Computed values

* R-phase BFO: PBEsol (remark: not the ground state) DOS within ~0.4 eV of EF 0.573 states/eV per atom, spin polarisation in the vicinity of the Fermi level -51.52 %, maximum site-projected spin moment 3.182 Bohr magnetons; vs experiment: ordered moment 4.11 μB (rhombohedrally distorted perovskite, single crystal, for Fe)
* vaesite (nickel disulphide), V_Ni⁰ center, 24 atoms per supercell: PBEsol DOS within ~0.4 eV of EF 0.676 states/eV per atom
* Ru₂Ir₅Co₅ (No. 156), Pt_Ir center (site 1 of 5), dopant: Pt, 6.67%: PBEsol DOS within ~0.4 eV of EF 1.159 states/eV per atom, spin polarisation in the vicinity of the Fermi level -3.98 %, cell spin magnetic moment 22.72 Bohr magnetons, maximum site-projected spin moment 1.745 Bohr magnetons
* TiAl3O6 (R3), neutral Al vacancy (site 1 of 3), 40-atom cell: PBE (remark: doubtful) DOS within ~0.4 eV of EF 0.131 states/eV per atom, spin polarisation in the vicinity of the Fermi level 72.92 %
* FeNi₂O₄ (No. 141), Ni_Fe⁰ center, 28 atoms per supercell: PBE (remark: doubtful: the cells may be in different spin or electronic states, so their differences needn't come from the stated change) DOS within ~0.4 eV of EF 0.429 states/eV per atom, spin polarisation in the vicinity of the Fermi level -73.16 %, cell spin magnetic moment 6.001 Bohr magnetons
* Pd₈Sn₃PbGe₄ (No. 8): LDA DOS within ~0.4 eV of EF 0.279 states/eV per atom, energy relative to the composition-weighted average of Pd₂SnGe and Pd₂PbGe in their Pmn21 forms 2.631 meV/atom
* cubic Laves phase Au₂Na, Na_Au⁰ center, 24 atoms per supercell: PBEsol DOS within ~0.4 eV of EF 0.256 states/eV per atom
* 1T-titanium(IV) selenide, Liᵢ⁰ center, 27-atom supercell at -3.6% (0001) epitaxial strain: r2SCAN+rVV10 DOS within ~0.4 eV of EF 0.305 states/eV per atom
* Y2AlSi2 (C2/m), Zn substituting for Si, 1 in 14: r2SCAN+SOC DOS within ~0.4 eV of EF 0.448 states/eV per atom
* B20 nickel monosilicide (No. 198), Al_Ni center, dopant: Al, 25%: r2SCAN DOS within ~0.4 eV of EF 0.372 states/eV per atom
* Al₃Sn (No. 139), V_Al⁰ center (site 2 of 2), 32 atoms per supercell: PBE+D3(BJ) (remark: doubtful) DOS within ~0.4 eV of EF 0.486 states/eV per atom
* TiPtS₄ (No. 164), Pt_Ti⁰ center, 24 atoms per supercell: PBE+D3(BJ) (remark: doubtful: the average over energy may be far from the value at the Fermi level itself, and can even change the other way) DOS within ~0.4 eV of EF 0.188 states/eV per atom